## FeI2 (P-3m1), on the r2SCAN+U+rVV10 structure
PBE0 results
calculated band gap: 3.19 eV

## PbBiO₂Cl (Cmcm)
B3LYP results
calculated band gap: 3.68 eV
lab value: optical gap = 2.45 eV (at an unstated temperature, by diffuse reflectance, on a powder)

## Ag₆Mo₁₀O₃₃ (P1̄)
GGA-PBE results
remark: it relaxed far from the starting structure
formation energy: -1.60 eV/atom

## Ni3Ti-type TiPd₃
PBE+D3 results
formation energy: -0.67 eV/atom
lab value: formation enthalpy = -260 kJ/mol (powder, direct synthesis calorimetry)

## L12 PdCu₃
optB88-vdW results
lattice constant a: 3.718 Å
lab value: a = 3.662 Å (α', ordered Cu3Au type)

## antifluorite Mg2Sn (Fm-3m)
HSE results
calculated least direct gap: 2.05 eV
lab value: smallest direct gap = 1.2 eV

## stibnite Sb2S3 (Pnma)
OFR2, Reuss's bound, as under hydrostatic pressure results
bulk modulus: 21 GPa
lab value: bulk modulus = 27.2 GPa (300 K, synchrotron powder XRD)

## Nb2AlC MAX phase (P63/mmc)
HSE06+D3 results
volume: 13.8 Å³/atom